DFT results

Task: estimate the PET-OMat-S (machine-learned potential) result for Rb2Au2I5Cl (space group Cm) (-1% biaxial strain in the (100) plane).
Answer: atomic volume 42.2 Å3/atom

Task: estimate the MACE-MPA-0 (machine-learned potential) result for SrHgPCl (space group Pmm2, No. 25) (remark: without LO-TO splitting).
Answer: maximum zone-center phonon frequency (no LO-TO splitting) 327 cm^-1

Task: estimate the PET-OMat-S (machine-learned potential) result for SnGe₂Si₃N₈ (space group C2/m, No. 12) (+1.2% uniaxial strain along [100]).
Answer: atomic volume 9.9 Å3/atom

Q: What does PBE give for TaCuAl₂ intermetallic (space group I4/mmm, No. 139) (on the lattice of TaTiAl2)?
A: The ⟨d_NN⟩ is 2.828 angstrom and the average distance from the Cu site to its 12 nearest neighbors is 2.853 angstrom.

Task: estimate the r2SCAN+rVV10 result for the barium strontium zirconium oxide Ba₄SrZr₅O₁₅ (space group Cmmm, No. 65).
Answer: effective mass of electrons 0.51 m₀

Q: What does PBE give for yttrium nickel borocarbide (YNi₂B₂C) (space group I4/mmm, No. 139) (-3% uniaxial strain along [001])?
A: The average transverse strain is 1.085 %.

Task: estimate the PBEsol result for CsAlMo2O8 (space group P-3m1).
Answer: heat of formation -2.36 eV per atom

Task: estimate the PBE result for the hafnium titanium oxide HfTi₃O₈ (space group C2/m, No. 12) (+1.5% uniaxial strain along [010]) (remark: doubtful).
Answer: effective mass of electrons 0.91 m₀

Q: What does HSE06 give for ZnGeN2 (space group R3m)?
A: The calculated lowest direct bandgap is 0.435 eV.
Experimentally, ZnGeN2 (Pna21) has a band gap of 3.2 eV (powder, diffuse reflectance at room temperature).

Q: What does r2SCAN+D3(BJ) give for the lithium silver chloride Li₄AgCl₅ (space group R3̄m, No. 166) (+2% uniaxial strain along [11-20])?
A: The effective mass of electrons is 0.76 m₀.

Task: estimate the MACE-MPA-0 (machine-learned potential) result for CrFeSeTe (space group P3m1).
Answer: heat of formation -0.05 eV per atom

Task: estimate the optB86b-vdW result for IrNi3SiGe3 (space group Pm) (remark: doubtful: it includes the strain energy of another functional's geometry).
Answer: heat of formation -0.38 eV per atom

Task: estimate the PBE result for the thallium zinc bromide Tl₂ZnBr₄ (space group P2₁, No. 4).
Answer: unit-cell parameter a 7.511 angstrom, cell parameter along the b axis 7.732 angstrom, unit-cell parameter c 9.255 angstrom, D_calc 5.167 g cm⁻³, ⟨d_NN⟩ 2.693 angstrom and cell angle beta (conventional cell) 108.4 °

Task: estimate the Stillinger-Weber (force field) result for 24R-zinc sulfide (+2% uniaxial strain along [0001]).
Answer: E_strained − E_unstrained 1.513 meV per atom and uniaxial stress σ (positive in tension) 1.246 GPa

Task: estimate the LDA result for FeAu₄ intermetallic (space group R3̄m, No. 166).
Answer: DOS near E_F (about ±0.2 eV) 0.626 states/eV per atom, spin polarization around the Fermi energy -51.94 % and largest on-site spin moment 2.877 μB

Task: estimate the PBEsol result for HfTiO4 (space group P21/m).
Answer: lowest ω_opt(Γ) (< 0 if imaginary) 19.72 cm^-1, ε_∞ (isotropic average) 3.591 and polarization-averaged long-wavelength refractive index 1.895
As measured, HfTiO4 (orthorhombic, Pbcn) has a refractive index of 2.08 (film, at 550 nm, as deposited, XPS Hf:Ti 0.48:0.52).

Task: estimate the LDA result for Si₃CGe₂ (space group P3m1, No. 156).
Answer: atomic volume 16.8 Å3/atom

Task: estimate the PBE result for Sr2RuSnO6 (space group P4/mmm).
Answer: heat of formation -1.93 eV per atom

Q: What does PBEsol give for a two-dimensional (2D) nanosheet of lithium gallium telluride (LiGaTe₂)?
A: The thickness between the outermost atoms is 6.571 angstrom and the unit-cell parameter a is 3.454 angstrom.

Q: What does WC give for monoclinic zirconia?
A: The calculated lowest direct bandgap is 3.641 eV.
Measurements on it find a smallest direct gap of 5.3 eV (monoclinic, electron energy loss spectroscopy).

Q: What does rev-vdW-DF2 give for the yttrium gold aluminum telluride Y₂AuAlTe₅ (space group P3m1, No. 156) (+0.8% biaxial strain in the (10-10) plane)?
A: The unit-cell parameter c is 17.23 angstrom, the D_calc is 6.398 g cm⁻³, the ⟨d_NN⟩ is 2.895 angstrom, the minimum first-shell coordination distance d_min of Y is 2.948 angstrom, the d_max from Y to its first coordination shell is 3.234 angstrom and the strain perpendicular to the (101̄0) plane is -0.592 %.

Q: What does LDA give for NbSi₂C₃ (space group P3m1, No. 156) (on the lattice of TiSi2C3) (remark: doubtful: the average over energy may be far from the value at the Fermi level itself, and can even change the other way)?
A: The DOS near E_F (about ±0.4 eV) is 0.278 states/eV per atom.

Task: estimate the PBE result for Hf5Al2C3 (space group R-3m) (-3.6% biaxial strain in the (0001) plane, other dimensions held).
Answer: E_strained − E_unstrained 55.01 meV per atom and half-trace of the in-plane stress tensor (compression negative) -16.55 GPa

Task: estimate the rev-vdW-DF2 result for the tantalum vanadium silicide TaV₄Si₃ (space group I4/mcm, No. 140).
Answer: DOS near E_F (about ±0.4 eV) 0.768 states/eV per atom

Q: What does PBEsol give for Sc₂BN₃ (space group P4/mmm, No. 123)?
A: The atomic volume is 10.1 Å3/atom.

Task: estimate the optB88-vdW result for monoclinic indium monoselenide.
Answer: atomic volume 28.0 Å3/atom

Q: What does PBE give for the tin iron germanide SnFeGe (space group Ima2, No. 46) (spins alternating (001) planes) (remark: doubtful: it includes the strain energy of another functional's geometry)?
A: The energy relative to the ferromagnetically initialized state is -36.93 meV per Fe atom.

Task: estimate the PBEsol result for MgGa3 (space group Pm-3m).
Answer: atomic volume 17.7 Å3/atom

Task: estimate the PBEsol+SOC result for the titanium molybdenum germanide TiMoGe₂ (space group P6̄m2, No. 187).
Answer: DOS near E_F (about ±0.2 eV) 0.601 states/eV per atom and average band velocity magnitude at E_F 3.500 10⁵ m/s

Task: estimate the r²SCAN result for the copper bismuth fluoride CuBiF₄ (space group R3̄m, No. 166).
Answer: effective mass of electrons 0.90 m₀

Task: estimate the PBEsol result for the gallium aluminum oxide Ga₃AlO₆ (space group Cm, No. 8) (+1.5% uniaxial strain along [001]).
Answer: effective mass of electrons 0.25 m₀

Task: estimate the PET-OMat-S+D3(BJ) (machine-learned potential) result for SnGeS₄ (space group P2/m, No. 10).
Answer: atomic volume 21.4 Å3/atom